Simulation summary

PBE gives ordered YSc0.5Al0.5N2 in R3m a volume per atom of 12.4 Å³ per atom.

PBEsol gives IrPtSi2 in P21/m a volume per atom of 14.5 Å³ per atom.

PBE predicts that ordered Cs0.5Rb0.5H in P4/mmm has a volume per atom of 29.4 Å³ per atom.

PBEsol predicts that HfTi2N3 in Immm has a volume per atom of 10.1 Å³ per atom.

rSCAN gives MgGeCSe in Pmm2 a volume per atom of 18.1 Å³ per atom.

Experiment gives Sc (P63/mmc) a volume of 25.00 Å³/atom (diffraction). MACE-MPA-0 (machine-learned potential) predicts that hcp scandium in P6_3/mmc has a volume per atom of 24.3 Å³ per atom.

PBEsol predicts that ordered In0.5Ga0.5AlSeS2 in Pm has a volume per atom of 24.0 Å³ per atom.

PBE gives AlInO3 in R32 a volume per atom of 11.0 Å³ per atom.

r2SCAN+D3(BJ) predicts that ordered LiAl0.25Ga0.75C in P-43m has a volume per atom of 10.0 Å³ per atom.

LDA gives ordered Sn0.5Ge0.5Se in Pmc2_1 a volume per atom of 23.7 Å³ per atom.

r2SCAN gives Ti2WSi6 in C222 a volume per atom of 13.7 Å³ per atom.

r2SCAN gives ordered In0.25Ga0.75Sb in P-43m a volume per atom of 30.4 Å³ per atom.

PBEsol predicts that WMo2 in Fmmm has a volume per atom of 15.4 Å³ per atom.

PBEsol predicts that ordered Ta0.5Nb0.5 in P2_1/m has a volume per atom of 17.6 Å³ per atom.

PET-OMAD-S (machine-learned potential) predicts that Cd8Se4Te3S in R3m has a volume per atom of 29.9 Å³ per atom.

MACE-MPA-0 (machine-learned potential) predicts that ZrTiNbN3 in P3m1 has a volume per atom of 10.9 Å³ per atom.